formula	symmetry	system	method	remark	result	lab value
ScTiAu₂	Pmm2	superlattice with a 3 + 3 repeat	r2SCAN meta-GGA	-	density of electronic states g(E) within roughly 0.4 eV on either side of the Fermi level 0.734 states/eV per atom; electron spin polarization in an energy window around EF 11.07 %; maximum local spin moment 1.043 μB	-
SrCaAgMg	P-1	superlattice with a 2 + 2 repeat	r²SCAN+D3(BJ)	-	density of electronic states g(E) within roughly 0.4 eV on either side of the Fermi level 0.715 states/eV per atom	-
Ba₂Ca₄SeTe₅	C2/m	-	DFT (PBEsol)	-	hole effective mass mh* harmonically averaged over directions 0.344 m_e	-
CdZn2SeTe2	C222	-	PET-OMat-S (machine-learned potential)	-	polycrystalline shear modulus in the Voigt-Reuss-Hill approximation 20.93 GPa; E_VRH 54.69 GPa; VRH Poisson's ratio 0.307; polycrystalline longitudinal elastic wave velocity vl 3.531 km s⁻¹; shear sound speed (polycrystalline) 1.864 km s⁻¹; elastic Debye temperature θD 208.0 K	-
rhombohedral KNbO3	R3m	-	DFT (PBEsol)	-	optical absorption threshold at 10 per micron 3.097 eV; n at 589 nm 2.632; absorption index k at 589 nm 0.000	KNbO3 (Amm2): refractive index 2.23
YBiO₃	P-3m1	superlattice with a 2 + 2 repeat	evGW@r²SCAN	-	calculated VBM–CBM gap 3.4 eV	YBiO3 (defective fluorite-type cubic, Fm-3m): smallest direct gap 3.6 eV (film, spectroscopic ellipsometry and optical transmission)
CsBrCl₂	R-3m	-	DFT (PBEsol)	-	hole effective mass mh* harmonically averaged over directions 1.970 m_e	-
Mg2CoRhGa3	Cm	1 + 1 superlattice	DFT (PBEsol)	-	cell volume per atom 16 Å³ per atom	-
BaMg₂Sb₂	I4/mmm	-	SG4	-	formation energy from the elements -0.7 eV/atom	-
YGaCO	P6₃mc	-	SCAN	doubtful: it includes the strain energy of another functional's geometry	formation energy from the elements -1.5 eV/atom	-
InBiV₂O₈	I-4	superlattice with a 1 + 1 repeat	r2SCAN meta-GGA	-	hole effective mass mh* harmonically averaged over directions 3.608 m_e; median optical transition energy 6.025 eV	-
BaSrNi₂S₆	P-6m2	superlattice with a 1 + 1 repeat	r²SCAN+rVV10	doubtful: the average over energy may be far from the value at the Fermi level itself, and can even change the other way	density of electronic states g(E) within roughly 0.4 eV on either side of the Fermi level 0.388 states/eV per atom	-